According to PBE, a nanosheet of Ge4H (Cl-terminated in place of the outermost H) has a work function φ of 5.88 eV.
According to HSE06@PBE, the α-cristobalite SiO2 (001) surface (10.3-Å-thick slab) has a calculated bandgap energy of 5.71 eV. Measurements on bulk SiO2 (α-quartz, P3121) find a band gap of 8.9 eV.
According to LDA, the FeCoSi2 (100) surface (space group P2_1) (4.4-Å-thick slab) has a net magnetization of 0.50 μB/atom.
According to r2SCAN+D3(BJ), a nanosheet of ordered BiSbSe0.5Te2.5 (space group C2/m) (3-layer) has an ionization energy of 5.02 eV.
According to PBE+D3(BJ), the cubic GaSb (110) surface (13.2-Å-thick slab) has a calculated Eg^dir of 0.528 eV. In the lab, bulk GaSb (zincblende, F-43m) shows a band gap of 0.81 eV (4 K).
According to r2SCAN, Na3SbS4 (space group I-43m) has a low-frequency dielectric constant of 14.6.
According to PBE, the fcc Ca (110) surface (space group Fm-3m) (9.6-Å-thick slab) has a DOS within ~0.2 eV of EF of 1.464 states/eV per atom.
At the PBE+D3(BJ) level, a neutral As vacancy in As (space group Cmce) (24-atom cell) shows a mean radial shift ⟨Δr⟩ of the defect's first neighbours (negative if inward) of -0.428 Å and a greatest distance moved by any host atom of 0.698 Å.
At the PBEsol level, the (110) surface of RuCoNiAl (space group F-43m) (8.1 Å film) shows an avg. NN distance rNN of 2.452 Å, a height difference between the highest and lowest nuclei in the film of 6.761 Å and a shortest interatomic distance of 2.410 Å.
According to PBE, the Fe2SbAsS2 (010) surface (space group Pc) (17.4-Å-thick slab) (remark: doubtful) has a specific surface energy of 0.96 J m⁻².
According to PBEsol, GeSi2N4 (space group P21/m) has a cell length a of 7.744 Å, a lattice parameter b of 2.966 Å, a c lattice constant of 7.775 Å, a crystal density of 3.955 g/cc, an avg. NN distance rNN of 1.749 Å and a β angle of the conventional unit cell of 119.6 °.
According to PBEsol, the rutile-type CrO2 (100) surface (11.0-Å-thick slab) has a specific surface energy of 1.14 J m⁻².
At the HSE06@PBE level, the (001) surface of LiAlO2 (space group P41212) (6.3 Å film) shows a calculated Eg^dir of 5.465 eV.
According to PBEsol, a neutral Zn-on-Pt antisite defect (Zn_Pt) in Pt2AgZn (space group Pmmm) (biaxially strained by +1% in the (100) plane (tetragonal {100}), cell of 32 atoms) has a DOS within ~0.4 eV of EF of 0.336 states/eV per atom.
According to r2SCAN, the AlB2-type TiB2 (11-20) surface (space group P6/mmm) (9.1-Å-thick slab) has a specific surface energy of 4.19 J m⁻².
At the HSE06 level, the ordered Cd0.5Hg0.5Te (11-20) surface (space group P3m1) (9.2-Å-thick slab) shows an E_vac − E_CBM of 3.88 eV.
According to LDA, a nanosheet of ordered Zr0.5Ti0.5Te2 (space group P2/m) (2-layer) has a work function φ of 5.13 eV.
At the HSE06 level, a nanosheet of ordered InTe0.5Se0.5 (space group P6_3mc) (1-layer slab) (remark: doubtful) shows an ionization energy of 5.80 eV.
According to PBE, Mg2ZnSi3N6 (space group Cm) has an average volume per atom of 10.9 Å³ per atom.
According to PBEsol, substitutional Zn on the Al site (Zn_Al) (site 2 of 5) in ordered AlP0.4As0.6 (space group R3m) (substituted fraction x = 1/20) has a cell length a of 3.947 Å, a c lattice constant of 48.72 Å, a mean dopant-site bond length (CN = 4) of 2.418 Å and a relative change in volume per atom of -0.226 %.
According to PBE, the cubic AlN (110) surface (space group F-43m) (9.3-Å-thick slab) has an E_vac − E_CBM of 3.09 eV. Experimentally, AlN (phase not stated) has an electron affinity of 1.9 eV (clean surface, approximate).
At the PBEsol level, substitutional Si on the P site (Si_P) in ordered NbAs0.5P0.5 (space group Imm2) (20% Si doping) shows a cell length a of 3.378 Å, a lattice parameter b of 3.405 Å, a c lattice constant of 11.43 Å, a mean dopant-site bond length (CN = 6) of 2.580 Å and a relative change in volume per atom of 0.642 %.
At the PBE level, ordered Sn0.5Si0.5O2 (space group P2_1) shows an effective mass of electrons of 0.60 mₑ.
At the PBEsol level, a neutral Pt vacancy defect (Vac_Pt) (site 1 of 2) in ordered Ba0.5Sr0.5PtSb3 (space group C2) (30-atom supercell, referenced to the pure elements) (remark: doubtful: it includes the strain energy of another functional's geometry) shows an energy of formation of 0.88 eV.
According to MACE-MPA-0 (machine-learned potential), the KAgO2 (010) surface (space group P2_1/c) (5.6-Å-thick slab) has a specific surface energy of 0.54 J m⁻².
According to PBE, neutral N in an interstitial position (N_i) in ZrNbC2 (space group R-3m) (28-site supercell) has a greatest distance moved by any host atom of 0.182 Å.
According to PBEsol, the (001) surface of InBi (space group P4/nmm) (19.6 Å film) has an avg. NN distance rNN of 3.068 Å, a height difference between the highest and lowest nuclei in the film of 18.32 Å and a shortest interatomic distance of 3.023 Å.
At the HSE06@PBE level, the (110) surface of zinc-blende GaP (space group F-43m) (11.5 Å film) shows a calculated Eg^dir of 2.440 eV. In the lab, bulk GaP (F-43m) shows a smallest direct gap of 2.78 eV (E0 end point of the alloy series).
According to PBEsol, ScInAl2O6 (space group Cm) has an average volume per atom of 11.5 Å³ per atom.
According to PBE, YGa2 (space group P6/mmm) has a DOS within ~0.4 eV of EF of 0.448 states/eV per atom.
At the PBEsol level, substitutional Ga on the Zn site (Ga_Zn) in Mg5ZnSe6 (space group P4/mmm) (substituted fraction x = 1/4) shows a cell length a of 3.833 Å, a c lattice constant of 16.33 Å, a mean dopant-site bond length (CN = 6) of 2.732 Å and a relative change in volume per atom of 0.386 %.
At the PBE level, the (11-20) surface of WC-type NbN (space group P-6m2) (14.8 Å film) shows a work function φ of 4.06 eV. When NbN (phase not stated) is measured, the work function is 3.92 eV.